First-principles data

Cr3+-activated Cs$_2$NaInCl$_6$
functional: embedded-cluster CASCI(3,5) on r2SCAN orbitals
²E level: 1.728 eV
Stokes shift (4T2): 0.336 eV
luminescence energy: 1.020 eV

CsBa2Br3Cl2 (P21/c)
functional: an estimate of Eu²⁺'s light (r2SCAN+U ΔSCF and a learned potential's force constants)
estimated Eu²⁺ Stokes shift: 0.15 eV
estimated Eu²⁺ emission bandwidth at 300 K: 150 meV

NaBH$_3$ (C2/m)
functional: PBE0
cell volume per atom: 9.7 Å3/atom

TlSi$_2$P$_2$ (C2/m)
functional: hybrid DFT (HSE06)
theoretical minimum direct band gap: 1.35 eV

Au$_3$Th (Pmmn), (001) slab
functional: RPBE
C adsorption energy (RPBE): 3.09 eV
CO adsorption energy using the revised PBE functional of Hammer, Hansen and Nørskov: -0.50 eV
RPBE ΔΔE_ads (C − CO): 3.59 eV

Ga$_2$Pd$_6$Pr$_3$ (Im$\bar{3}$m)
functional: DFT (r2SCAN)
D$_{calc}$: 9.08 g/cm3
density of states at the Fermi level: 0.671 per eV per atom

H$_3$C–Si(μ-O)Si(NH)–OH dimer unit
functional: DFT (PBE)
steric and strain contribution to the energy: 0.81 eV per dimer
IP: 3.99 eV

CrVSi$_4$ (P6$_4$22)
functional: DFT (r2SCAN)
ΔE$_f$: -0.35 eV/atom

gamma-silver(I) iodide
functional: DFT (r2SCAN)
cell volume per atom: 35.5 Å3/atom
experiment: volume 34.31 Å³/atom (diffraction)

Br/Ge$_2$/CH3 stack (−2.5% strain, 1.2E13 electrons/cm²)
functional: Quantum ESPRESSO (PBE, charged gate)
energy-gap Stark shift: 8 meV
gate electrode voltage: 1.00 V
capacitance-equivalent thickness t$_{CET}$: 1.36 nm

MgPb$_2$Ge$_2$O$_7$ (P$\bar{4}$2$_1$m)
functional: DFT (r2SCAN)
D$_{calc}$: 6.29 g/cm3
decomposition energy ΔE$_d$ (compound minus competing phases): 28 meV per atom
cohesive energy E$_c$: 4.77 eV/atom

KAgCl3 (R-3c)
functional: r2SCAN+rVV10
D$_{calc}$: 3.36 g/cm3
decomposition energy ΔE$_d$ (compound minus competing phases): -24 meV per atom
cohesive energy E$_c$: 2.93 eV/atom
density of states at the Fermi level: 0.25 per eV per atom

ZrTe$_5$ (zirconium pentatelluride) (Cmcm), (041) slab
functional: DFT (PBE)
surface formation energy: 0.11 J/m2

HfO2: polar orthorhombic HfO2 with 1 C, 1 Ti and 1 H added, and 1 Hf removed, in charge state +1, structure 85abba
functional: DFT (r2SCAN)
ΔE vs. initial structure: -0.08 eV

ClV⁺ in strained 3C-SiC (ε = (0, 0, +1)%, [¹³C] = 0.8%, [²⁹Si] = 0.5%)
functional: VASP (PBE) and PyCCE
¹³C Fermi contact term at C1: 36.1 MHz
nuclear-spin quantum memories per color center: 0.136
spin dephasing time T$_2$*: 6.48 µs

AlN (aluminium nitride) (Aem2)
functional: DFT (r2SCAN)
cell volume per atom: 11.0 Å3/atom
experiment: AlN (P63mc): volume 10.43 Å³/atom (diffraction)